How well do first-principles methods describe K2CaAs2O7 (P21/c)?

Volume: lab: 15.85 Å³/atom (diffraction) | calculated: r²SCAN 15.77 Å³/atom